Computed values

Compound & Space group & Case & Theory & Remark & Average volume per atom [Å³ per atom] & experimental value \\
\hline
hafnium silicate & Cmmm & - & PBEsol & - & 10.2 & HfSiO4 (I41/amd): volume = 10.73 Å³/atom (diffraction) \\
CdMgSTe & R3m & - & PET-OMat-S (machine-learned potential) & - & 29.5 & - \\
Ba₂SrPb₃O₉ & Pm & - & MACE-MPA-0 (machine-learned potential) & - & 16.3 & - \\
Au₆CTe & P-6m2 & - & PET-OMat-S (machine-learned potential) & - & 19.9 & - \\
high quartz (silica) & - & pressure: 6 GPa & non-SCC DFTB (tight binding) & - & 12.5 & SiO2 (P6222) at ambient pressure: volume = 13.23 Å³/atom (diffraction) \\
MgGeSb₂ & Pna2₁ & - & PET-OMat-S+D3(BJ) (machine-learned potential) & - & 31.2 & - \\
Ti₂PdAu & Pmm2 & +0.75% uniaxial strain parallel to [001] & EAM (force field) & - & 17.3 & - \\
HgPb₃STe₃ & Pmm2 & - & LDA & - & 30.1 & - \\
ZrV & Cmmm & - & r²SCAN & doubtful & 18.9 & - \\
In6Ga2Te3Se5 & Pm & +1% biaxial strain in the (001) plane & MACE-MPA-0+D3(BJ) (machine-learned potential) & - & 30.9 & - \\
Li2MnVF10 & P-1 & - & PBE+U & - & 14.8 & - \\
Ba₃PBi & P-6m2 & - & PET-OMat-S (machine-learned potential) & - & 50.3 & - \\